Computed values

In the lab, LiZnAs (F-43m) shows a band gap of 1.51 eV (300 K, optical absorption edge). According to HSE06 hybrid DFT, half-Heusler LiZnAs (F-43m) has a calculated lowest direct bandgap of 1.59 eV.

At the HSE06 hybrid DFT level, orthorhombic perovskite CaCrO3 shows a calculated lowest direct bandgap of 2.34 eV.

At the HSE06 hybrid DFT level, Ag2PtF6 (P-31m, #162) shows a calculated lowest direct bandgap of 3.52 eV.

At the HSE06 hybrid DFT level, fergusonite LuNbO4 shows a calculated lowest direct bandgap of 5.32 eV.

According to HSE06 hybrid DFT, ordered InSb0.75P0.25 (I-42m, #121) has a calculated lowest direct bandgap of 0.50 eV.

At the HSE06 hybrid DFT level, KScO2 (R-3m) shows a calculated lowest direct bandgap of 5.89 eV.

At the HSE06 hybrid DFT level, GdGaCl (P-3m1, #164) shows a calculated lowest direct bandgap of 0.45 eV.

In experiments on ZnGa2S4 (I-4), the density is 3.8 g/cm³ (defect chalcopyrite, structure uncertain). At the HSE06+D3 level, defect chalcopyrite ZnGa2S4 shows a calculated lowest direct bandgap of 3.69 eV, a calculated fundamental gap including spin–orbit effects of 3.65 eV, a density of 3.92 g/cc and an energy relative to the most stable decomposition products of -33 meV per atom.

According to HSE06 hybrid DFT, BaGe2P2 (P42mc, #105) has a calculated lowest direct bandgap of 1.30 eV.

According to r2SCAN+U, olivine FePO4 (Pnma, #62) has a calculated lowest direct bandgap of 2.77 eV.

As measured, LiOH (P4/nmm) has a density of 1.45 g/cm³ (tetragonal). According to HSE06+D3, LiOH (P4/nmm) has a calculated lowest direct bandgap of 6.29 eV, a density of 1.62 g/cc and an energy relative to the most stable decomposition products of 12 meV per atom.

At the HSE06 hybrid DFT level, K2AuP (Cmcm, #63) shows a calculated lowest direct bandgap of 1.48 eV, a calculated fundamental gap including spin–orbit effects of 1.40 eV, a density of 4.43 g/cc and an energy relative to the most stable decomposition products of -54 meV per atom.

At the HSE06 hybrid DFT level, NaAlSe2 (I4/mcm, #140) shows a calculated lowest direct bandgap of 3.53 eV.

According to r2SCAN+rVV10, Rb6AlSb3 (P21/m, #11) has a calculated lowest direct bandgap of 0.84 eV.

At the HSE06 hybrid DFT level, tetragonal SiS2 (I-42d) shows a calculated lowest direct bandgap of 4.33 eV.

When K2NaInAs2 (orthorhombic) is measured, the density is 3.461 g/cm³ (calculated from X-ray cell). At the HSE06 hybrid DFT level, K2NaInAs2 (Ibam, #72) shows a calculated lowest direct bandgap of 1.32 eV, a density of 3.42 g/cc and an energy relative to the most stable decomposition products of -48 meV per atom.